Calculated properties

We ran DFT (PBEsol) on MgTa2O6 (P42/mnm) (-0.8% uniaxial strain along [001]) and found that its volume is 11.4 Å³ per atom. As measured, unstrained MgTa2O6 (P42/mnm) has a volume of 11.38 Å³/atom (diffraction).

We ran rigid-ion Morse (force field) on Ti2CaSrO6 (I-42m) (biaxially strained by +0.8% in the (001) plane) and found that its volume is 11.8 Å³ per atom.

We ran vdW-DF-cx on W4GeSi7 (Amm2) and found that its density of states within about 0.4 eV of the Fermi level is 0.132 states/eV per atom.

When GeSi3C4 (R3m) (15 GPa) is calculated with GFN1-xTB (tight binding), the density of states within about 0.2 eV of the Fermi level is 0.104 states/eV per atom.

When Ba2Sb2O5 (P21/c) (biaxially strained by +1% in the (001) plane) is calculated with DFT (PBE) (remark: doubtful), the hole mass (harmonic mean over directions) is 1.413 m_e.

We ran DFT (PBEsol) on Ti2SiO (Cmmm) and found that its energy of formation is -1.32 eV per atom.

We ran DFT (PBE) on Cr2CdSe4 spinel and found that its largest spin moment on one atom is 2.885 μB.

We ran rigid-ion Morse (force field) on AlScO3 (R32) (uniaxial strain ε = +1.5% along [0001]) and found that its volume is 10.2 Å³ per atom. In experiments on unstrained AlScO3 (Pnma), the volume is 9.30 Å³/atom (293 K, diffraction).